HNaO (Pbcm, #57)
functional: HSE06
remark: without LO-TO splitting
maximum zone-center phonon frequency (no LO-TO splitting): 3804 cm-1

GaLiNiTi (F4̄3m, #216)
functional: r²SCAN+rVV10
remark: without LO-TO splitting
maximum zone-center phonon frequency (no LO-TO splitting): 481 cm-1

BiNaO₆Ti₂ (R3, #146)
functional: HSE06
remark: without LO-TO splitting
maximum zone-center phonon frequency (no LO-TO splitting): 841 cm-1

CsF₅Hf (C2/m, #12)
functional: r2SCAN
remark: without LO-TO splitting
maximum zone-center phonon frequency (no LO-TO splitting): 605 cm-1

orthorhombic BF₄Na
functional: HSE06
remark: without LO-TO splitting
maximum zone-center phonon frequency (no LO-TO splitting): 1121 cm-1

NaB3O5 (I-42d)
functional: r²SCAN+rVV10
remark: without LO-TO splitting
maximum zone-center phonon frequency (no LO-TO splitting): 1493 cm-1

HfRaS₂Se (I4/mcm, #140)
functional: r²SCAN+rVV10
remark: without LO-TO splitting
maximum zone-center phonon frequency (no LO-TO splitting): 407 cm-1

BaN₂Si (Cmce, #64)
functional: r2SCAN
remark: without LO-TO splitting
maximum zone-center phonon frequency (no LO-TO splitting): 1077 cm-1

Na4Ti3OsO12 (Pc)
functional: r2SCAN
remark: without LO-TO splitting
maximum zone-center phonon frequency (no LO-TO splitting): 887 cm-1

B₂K₃O₆Y (Pnnm, #58)
functional: r2SCAN
remark: without LO-TO splitting
maximum zone-center phonon frequency (no LO-TO splitting): 1339 cm-1

BrNTh (P4/nmm, #129)
functional: r²SCAN+rVV10
remark: without LO-TO splitting
maximum zone-center phonon frequency (no LO-TO splitting): 566 cm-1

C₃N₆Sc₂ (C2/m, #12)
functional: r²SCAN+D4
remark: without LO-TO splitting
maximum zone-center phonon frequency (no LO-TO splitting): 2090 cm-1

CCsNSe (Pnma, #62)
functional: r²SCAN+rVV10
remark: without LO-TO splitting
maximum zone-center phonon frequency (no LO-TO splitting): 2092 cm-1
experiment: highest zone-centre phonon 2057 cm⁻¹ (powder, Raman)

LiZnI6Br (P1)
functional: r2SCAN
remark: without LO-TO splitting
maximum zone-center phonon frequency (no LO-TO splitting): 225 cm-1

CdGeTe₄Tl₂ (I4̄2m, #121)
functional: r²SCAN+rVV10
remark: without LO-TO splitting
maximum zone-center phonon frequency (no LO-TO splitting): 220 cm-1

CsNaHfF6 (P63mc)
functional: r²SCAN+rVV10
remark: without LO-TO splitting
maximum zone-center phonon frequency (no LO-TO splitting): 606 cm-1